## Na3Mg2SbO6 (space group C2/m)
DFT-r2SCAN results
calculated bandgap energy: 4.1 eV

## rhombohedral Ba2BiSbO6
DFT-PBE results
formation energy per atom: -2.0 eV per atom

## LaPtSb (space group P63mc, #186)
r2SCAN+rVV10 results
formation energy per atom: -1.3 eV per atom

## beta-VO(PO4) (space group Pnma, #62)
r2SCAN+U results
mean atomic volume: 12 Å³/atom
measured: volume 11.87 Å³/atom (diffraction)

## WI2Cl4 (space group C2/m)
HSEsol results
net magnetization: 0.0 Bohr magnetons per atom

## Cs4Cd2Br3Cl5 (space group Pm)
DFT-HSE06 results
calculated bandgap energy: 5.1 eV

## CaMn4O8 (space group P-1, #2)
r2SCAN+U results
mean atomic volume: 13 Å³/atom

## CsHfTaO5 (space group C2/m, #12)
DFT-PBEsol results
mean atomic volume: 16 Å³/atom

## CsAgCrTe2 (space group Cccm)
DFT-r2SCAN results
formation energy per atom: -0.6 eV per atom

## Lu2HfO4S (space group Cmc21, #36)
DFT-r2SCAN results
mean atomic volume: 14 Å³/atom

## Co3NiH (space group Pm-3m, #221)
DFT-PBEsol results
mean atomic volume: 9 Å³/atom

## LuCrF5 (space group P-1, #2)
r2SCAN+U+rVV10 results
ρ: 4.99 g/cm³
decomposition energy (negative if stable): 116 meV/atom

## Cr3RhN (space group Pm-3m, #221), without spin polarization
DFT-r2SCAN results
ρ: 8.37 g/cm³
cohesive energy: 4.22 eV per atom
N(EF): 1.38 per eV per atom

## PbSeO3 (space group Cc, #9)
DFT-PBE results
ρ: 6.12 g/cm³
cohesive energy: 4.01 eV per atom
measured: PbSeO3 (monoclinic, P21/m): density 7 g/cm³ (298 K)

## MnRuP (space group P-62m, #189)
DFT-PBE results
maximum local magnetic moment: 3.19 μ_B
magnetization: 0.00 T
magnitude of the spin polarization at the Fermi level: 0.0 %
E(lowest non-FM order) − E(FM): -47 meV per magnetic atom

## AgMn3CrSe5 (space group R3m)
DFT-r2SCAN results
ρ: 5.10 g/cm³
decomposition energy (negative if stable): 55 meV/atom
cohesive energy: 3.62 eV per atom

## Tl2WCl6 (space group P4/mnc)
r2SCAN+U+rVV10 results
ρ: 5.67 g/cm³
decomposition energy (negative if stable): -67 meV/atom

## K2Tl8Se5 (space group C2, #5)
r2SCAN+rVV10 results
shear modulus μ: 8 GPa
elastic modulus (E): 22 GPa

## Mn2CuAl (space group Fm-3m, #225)
DFT-r2SCAN results
formation energy per atom: -0.1 eV per atom

## AcVO4 (space group I41/amd, #141)
r2SCAN+U results
ρ: 5.79 g/cm³
decomposition energy (negative if stable): -241 meV/atom

## BN (space group P63/mmc, #194)
r2SCAN+rVV10 results
calculated minimum direct band gap: 4.63 eV
measured: BN (hexagonal (layered), P63/mmc): smallest direct gap 6.42 eV (film, 300 K, photocurrent excitation spectroscopy)

## KLaNbMoO6 (space group P21)
DFT-r2SCAN results
ρ: 5.95 g/cm³
decomposition energy (negative if stable): 63 meV/atom
cohesive energy: 6.18 eV per atom
N(EF): 0.13 per eV per atom

## ZrZn (space group R-3m, #166)
DFT-r2SCAN results
mean atomic volume: 18 Å³/atom
measured: ZrZn (Pm-3m): volume 18.56 Å³/atom (diffraction)

## trigonal Na3InCl6 (space group P-31c)
DFT-PBE results
bulk modulus B: 18 GPa